First-principles data

| formula | symmetry | system | theory | remark | result | experimental value |
|---|---|---|---|---|---|---|
| PF3 | Ama2 | -0.75% biaxial strain in the (100) plane | r2SCAN+D4 | - | calculated smallest direct gap 6.389 eV | - |
| KNa3I4 | Cmmm, #65 | - | CAM-B3LYP | - | calculated smallest direct gap 7.381 eV | - |
| Ca2CdZnSe4 | I-42m, #121 | - | DFT (r2SCAN) | - | calculated smallest direct gap 2.158 eV | - |
| Tl2VSCl5 | I4mm, #107 | in the Tl2TaSCl5 lattice | hybrid DFT (HSE06) | - | calculated smallest direct gap 2.235 eV; hole mass (harmonic mean over directions) 0.844 m_e | - |
| LaYO2Te | I4mm | -2.4% biaxial strain in the (001) plane | DFT-PBEsol | - | calculated smallest direct gap 2.072 eV | - |
| MgZn4S3Te2 | R3m, #160 | - | r2SCAN0 | - | calculated smallest direct gap 2.263 eV | - |
| Ba2SrSn2O7 | I4/mmm | at 10 GPa | MS-PBEl | - | calculated smallest direct gap 3.633 eV | - |
| C2H6Zn | P21/c, #14 | - | evGW@r2SCAN | - | calculated smallest direct gap 7.735 eV | - |
| Cd4S2SeTe | P-4m2, #115 | - | DFT-PBEsol | - | calculated smallest direct gap 0.453 eV | - |
| Bi3SbSeTe5 | R3m, #160 | at a pressure of 2 GPa | TPSSh | - | calculated smallest direct gap 0.584 eV | - |
| chalcopyrite silver thiogallate | I-42d, #122 | - | vdW-DF3-opt2 | - | calculated smallest direct gap 0.842 eV | band gap = 2.69 eV (chalcopyrite, 300 K, direct) |
| Na4TeO5 | I4, #79 | - | TPSSh | - | calculated smallest direct gap 3.233 eV | - |
| Si2S3 | R-3, #148 | in the Ge2S3 lattice | hybrid DFT (HSE06) | - | calculated smallest direct gap 1.142 eV | - |
| Ag2In2STe3 | C2, #5 | at a pressure of 3 GPa | DFT (r2SCAN) | - | calculated smallest direct gap 0.855 eV | - |
| alpha-molybdenum(VI) oxide | Pnma, #62 | -0.8% (100) biaxial strain | DSH | - | calculated smallest direct gap 4.771 eV | MoO3 (orthorhombic alpha-MoO3, Pnma): smallest direct gap = 3.2 eV (nanostructure, diffuse reflectance spectroscopy) |
| Cs2Cu2Cd2Se3S | Cm | +0.75% uniaxial strain along [100] | hybrid DFT (HSE06) | - | calculated smallest direct gap 3.176 eV; hole mass (harmonic mean over directions) 1.050 m_e; energy relative to the unstrained cell 0.117 meV/atom; uniaxial stress, positive in tension 0.160 GPa | - |
| Ge2H8NO2P | P21/c | - | r2SCAN+D3(BJ) | - | calculated smallest direct gap 3.725 eV | - |
| lutetium phosphate (LuPO4) | I41/amd, #141 | in the LuSbO4 lattice | hybrid DFT (HSE06) | - | calculated smallest direct gap 5.904 eV; median energy of the optical transitions 12.38 eV | - |
| LiBa4Nb3O12 | Im-3m, #229 | - | hybrid DFT (HSE06) | - | calculated smallest direct gap 4.177 eV; median energy of the optical transitions 9.817 eV | - |
| SbSe2 | C2/m | on the lattice of AsSe2 | r2SCAN+D3(BJ) | doubtful: the cell's symmetry or starting geometry may have kept it from a lower structure | calculated smallest direct gap 1.107 eV | - |
| tetragonal SZO | I4/mcm, #140 | at a pressure of 3 GPa | hybrid DFT (HSE06) | - | calculated smallest direct gap 5.383 eV | - |
| sulphur trioxide (SO3) | P-421c, #114 | at a pressure of 2 GPa | HSE06+D3(BJ) | - | calculated smallest direct gap 7.660 eV | - |
| Cu2ZnO4 | I41/a, #88 | -2.4% (001) biaxial strain | DFT-PBEsol | - | calculated smallest direct gap 0.658 eV | - |
| Hf2PtS6 | C2/m, #12 | at a pressure of 6 GPa | r2SCAN+D3(BJ) | - | calculated smallest direct gap 0.928 eV | - |